Computed values

With r²SCAN, we obtain for tetragonal Co2 Ga1 Y3 (space group P4/mmm) ((001) in-plane biaxial strain of -0.75%) (remark: without LO-TO splitting) a highest-frequency Γ mode without LO–TO splitting of 187 cm⁻¹.
With GGA-PBEsol, we obtain for hexagonal Al3 As1 N2 (space group P63mc) (remark: without LO-TO splitting) a highest-frequency Γ mode without LO–TO splitting of 690 cm⁻¹.
With r²SCAN, we obtain for orthorhombic Br3 Cs2 Hg1 I1 (space group Immm) (remark: without LO-TO splitting) a highest-frequency Γ mode without LO–TO splitting of 127 cm⁻¹.
Calculations on Cs2SrMg2S4 (space group C2/m) with r²SCAN (remark: without LO-TO splitting) yield a highest-frequency Γ mode without LO–TO splitting of 391 cm⁻¹.
Calculations on SrPbTeO6 (space group P312) (+1.5% shear strain between [0001] and [11-20]) with r²SCAN (remark: without LO-TO splitting) yield a highest-frequency Γ mode without LO–TO splitting of 675 cm⁻¹.
With GGA-PBEsol, we obtain for tetragonal Ag1 Ca1 In1 (space group I4/mmm) (remark: without LO-TO splitting) a highest-frequency Γ mode without LO–TO splitting of 168 cm⁻¹.
Calculations on tetragonal germanium oxide ([001], [110] shear strain component = +4.5%) with rigid-ion Morse (force field) (remark: without LO-TO splitting) yield a highest-frequency Γ mode without LO–TO splitting of 978 cm⁻¹. Measurements on unstrained GeO2 (rutile-type, P42/mnm) find a highest zone-centre phonon of 873 cm⁻¹ (300 K, micro-Raman spectroscopy).
Calculations on monoclinic Hf1 Se2 Te2 Zr1 (space group Pm) with rVV10 (remark: without LO-TO splitting) yield a highest-frequency Γ mode without LO–TO splitting of 215 cm⁻¹.
Calculations on rhombohedral Au1 Ni5 Sn6 (space group R-3) (under 8 GPa) with r²SCAN (remark: without LO-TO splitting) yield a highest-frequency Γ mode without LO–TO splitting of 285 cm⁻¹.
With r²SCAN, we obtain for monoclinic Ga1 In1 S1 Se2 (space group Cc) (remark: without LO-TO splitting) a highest-frequency Γ mode without LO–TO splitting of 381 cm⁻¹.
With PET-MAD-S 1.6 (machine-learned potential), we obtain for orthorhombic molybdenum diphosphide (space group Cmc21) ((100) in-plane biaxial strain of -2%) (remark: without LO-TO splitting) a highest-frequency Γ mode without LO–TO splitting of 515 cm⁻¹.
Calculations on T′-phase lanthanum cuprate with BEEF-vdW (remark: without LO-TO splitting) yield a highest-frequency Γ mode without LO–TO splitting of 467 cm⁻¹. In the lab, La2CuO4 (Cmce) shows a highest zone-centre phonon of 684 cm⁻¹ (10 K, infrared reflectance with Kramers-Kronig analysis).
With HSE06, we obtain for AlNbO4 (space group F-43m) (on the lattice of GaNbO4) (remark: without LO-TO splitting) a highest-frequency Γ mode without LO–TO splitting of 983 cm⁻¹.
With PET-OMAD-S (machine-learned potential), we obtain for monoclinic In1 La1 Se2 (space group P21/m) (remark: without LO-TO splitting) a highest-frequency Γ mode without LO–TO splitting of 177 cm⁻¹.
Calculations on MgNbIrZn (space group F-43m) with GGA-PBEsol (remark: without LO-TO splitting) yield a highest-frequency Γ mode without LO–TO splitting of 307 cm⁻¹.
With GGA-PBEsol, we obtain for monoclinic Au1 Cu1 Rb2 Se2 (space group C2/m) (uniaxial strain ∥ [001]: -1%) (remark: without LO-TO splitting) a highest-frequency Γ mode without LO–TO splitting of 317 cm⁻¹.
With r²SCAN, we obtain for LiCdPTe4 (space group I-4) (-2.4% uniaxial strain along [110], other dimensions held) (remark: without LO-TO splitting) a highest-frequency Γ mode without LO–TO splitting of 357 cm⁻¹.
Calculations on monoclinic Al2 Cl4 Hg1 Pb1 (space group C2/m) with GGA-PBEsol (remark: without LO-TO splitting) yield a highest-frequency Γ mode without LO–TO splitting of 419 cm⁻¹.
With GGA-PBEsol, we obtain for Sr3BeN2O (space group P4/mmm) (remark: without LO-TO splitting) a highest-frequency Γ mode without LO–TO splitting of 1201 cm⁻¹.
Calculations on orthorhombic Al1 Au1 Ca1 Mg1 (space group Cmc21) with PET-OMat-S (machine-learned potential) (remark: without LO-TO splitting) yield a highest-frequency Γ mode without LO–TO splitting of 270 cm⁻¹.
Calculations on hexagonal Bi1 P1 Sc2 (space group P63/mmc) (+1.5% (11-20) biaxial strain, out-of-plane dimension fixed) with GGA-PBEsol (remark: without LO-TO splitting) yield a highest-frequency Γ mode without LO–TO splitting of 327 cm⁻¹.
With GGA-PBEsol, we obtain for orthorhombic Ca1 N6 (space group Fddd) (remark: without LO-TO splitting) a highest-frequency Γ mode without LO–TO splitting of 2175 cm⁻¹.
With HSE06, we obtain for NiPtAg2O4 (space group P2/m) (-3% uniaxial strain along [010]) (remark: without LO-TO splitting) a highest-frequency Γ mode without LO–TO splitting of 730 cm⁻¹.
With GGA-PBEsol, we obtain for tetragonal Ge1 Sc4 Sn3 Ta4 (space group I4mm) (remark: without LO-TO splitting) a highest-frequency Γ mode without LO–TO splitting of 257 cm⁻¹.